Calculated properties

| Crystal | Symmetry | System | experiment | Functional | Longitudinal speed of sound in a polycrystal [km/s] | Transverse speed of sound in a polycrystal [km/s] | Elastic Debye temperature [K] |
|---|---|---|---|---|---|---|---|
| Ca₃CdHg₂ | P-3m1 | - | - | PBEsol | 3.249 | 1.854 | 207.0 |
| L12 Ni3Sn | Pm-3m | - | - | PET-OMAD-S (machine-learned potential) | 5.382 | 2.914 | 418.0 |
| zinc-blende aluminum phosphide | - | - | Debye temperature = 687 K (300 K) | PET-OMAD-S (machine-learned potential) | 7.711 | 4.267 | 517.4 |
| BN | F-43m | -3% biaxial strain in the (001) plane | unstrained BN (F-43m): Debye temperature = 1860 K (calorimetric, T→0 limit from published cryogenic heat capacities); unstrained BN (cubic, F-43m): longitudinal speed of sound = 16365 m/s (polycrystal, sintered single-phase compact); unstrained BN (zinc blende, F-43m): transverse speed of sound = 11200 m/s (orientational average, inelastic X-ray scattering) | PBEsol | 16.60 | 10.66 | 1963 |
| CaZn₃O₄ | P-43m | - | - | rigid-ion Morse (force field) | 5.630 | 2.038 | 292.2 |
| Zr₂ScB₆ | R-3m | - | - | LDA | 10.15 | 6.622 | 1010 |
| CsCl-type RuGa | - | - | - | PET-OMAD-S (machine-learned potential) | 5.537 | 2.903 | 407.6 |
| α-cesium chloride | - | - | longitudinal speed of sound = 2.809 km/s (CsCl type, 298 K, Hill average from single-crystal constants, ultrasonic pulse), transverse speed of sound = 1.585 km/s (CsCl structure, polycrystal, derived from elastic constants and density, VRH average), Debye temperature = 166 K | LDA | 3.128 | 1.780 | 187.0 |
| ordered AlAs₀.₂₅P₀.₇₅ | P-43m | - | - | PET-OMAD-S (machine-learned potential) | 6.978 | 3.859 | 463.7 |
| VWSi4 | Cmmm | - | - | PBEsol | 7.660 | 4.780 | 667.2 |
| cubic Laves phase LaPt₂ | - | - | Debye temperature = 236 K | PET-MAD-S 1.6 (machine-learned potential) | 3.514 | 1.639 | 202.3 |
| cubic zirconium carbide | - | at 16 GPa | ZrC (Fm-3m) at ambient pressure: longitudinal speed of sound = 8.24 km/s (298 K), Debye temperature = 699 K (experimental value quoted from Chang) | PET-OMAD-S (machine-learned potential) | 8.353 | 4.822 | 698.2 |
| ordered Mo₀.₇₅W₀.₂₅ | Fm-3m | - | - | PBEsol | 6.104 | 3.260 | 435.5 |
| fcc palladium | - | - | longitudinal speed of sound = 4.68 km/s (polycrystal), transverse speed of sound = 2.005 km/s (cubic, 0 K), Debye temperature = 275 K | EAM (force field) | 4.659 | 2.028 | 278.2 |
| trogtalite (cobalt diselenide) | - | - | Debye temperature = 345 K (calorimetric, low-temperature specific heat) | PET-OMAD-S (machine-learned potential) | 5.361 | 3.085 | 407.9 |
| ordered Sc₀.₅Al₀.₅N | R3m | +0.5% uniaxial strain along [1-100] | - | PBEsol | 8.469 | 4.114 | 595.4 |
| Sc₃PbC | Pm-3m | - | - | PET-OMAD-S (machine-learned potential) | 5.610 | 3.499 | 435.7 |
| rock-salt yttrium arsenide | - | - | - | PET-OMAD-S (machine-learned potential) | 5.142 | 2.944 | 338.8 |
| WV₂ | Fd-3m | on the lattice of TaV2 | - | PET-MAD-S 1.6 (machine-learned potential) | 4.909 | 2.411 | 327.4 |
| sphalerite zinc selenide | - | - | longitudinal speed of sound = 4.27 km/s (298 K), transverse speed of sound = 2.46 km/s, Debye temperature = 273 K (cubic, 300 K) | LDA | 4.545 | 2.387 | 284.9 |
| ScInN2 | P4/mmm | +1.2% shear strain between [001] and [110] | - | PBEsol | 7.368 | 4.295 | 621.7 |
| NaCl-type scandium monosulfide | - | at 7.5 GPa | - | PET-OMAD-S (machine-learned potential) | 7.550 | 4.127 | 544.0 |
| galena (lead sulfide) | - | - | longitudinal speed of sound = 3450 m/s (300 K, ultrasonic pulse-echo), transverse speed of sound = 1840 m/s (cubic, 298 K), Debye temperature = 227 K (200 K, calorimetric) | PBEsol | 3.644 | 2.043 | 229.4 |
| magnesium telluride | Fm-3m | - | - | PET-OMAD-S (machine-learned potential) | 4.372 | 2.509 | 281.0 |